{"compound": "MgHgS2", "space_group": "R3m, No. 160", "method": "AM05", "theoretical band gap [eV]": 0.9}
{"compound": "tetragonal SrC2", "method": "HSE06@PBE", "theoretical band gap [eV]": 2.9}
{"compound": "1T-PtSe2", "space_group": "P-3m1", "system": "sheet, 2 layers", "method": "LDA", "theoretical band gap [eV]": 0.2, "experimental value": "PtSe2 (layered 1T, P-3m1): band gap = 1.8 eV (monolayer, scanning tunneling spectroscopy)"}
{"compound": "α-PbO2-type SnO2", "system": "(001) surface plane, 7.9 Å film", "method": "PBE", "theoretical band gap [eV]": 0.6, "experimental value": "SnO2 (Pbcn): band gap = 3.74 eV (film, optical transmission)"}